Formula, Space group, Case, measured, Functional, Average volume per atom [Å³ per atom]
HfNbPd, P4/nmm, -, -, PET-OMat-S (machine-learned potential), 18.4
MnCo intermetallic, Pm-3m, +2.4% biaxial strain parallel to (110), -, optB88-vdW, 11.8
SrMgZnGa2 intermetallic, I-4m2, +1.5% biaxial strain parallel to (110), -, vdW-DF-cx, 22.3
ZrCu2Al intermetallic, P63/mmc, -, -, r²SCAN+SOC, 15.3
SrAlAuS3 (strontium aluminum gold sulfide), Cmcm, -, -, r²SCAN+SOC, 22.0
MgTiCuPt intermetallic, F-43m, -, -, MACE-MPA-0 (machine-learned potential), 15.4
ideal beta-cristobalite GeO2, -, -, GeO2 (P42/mnm): volume = 9.23 Å³/atom (diffraction), PET-OMAD-S (machine-learned potential), 20.9
Fe6BSiGe, P-6, -, -, r²SCAN, 11.0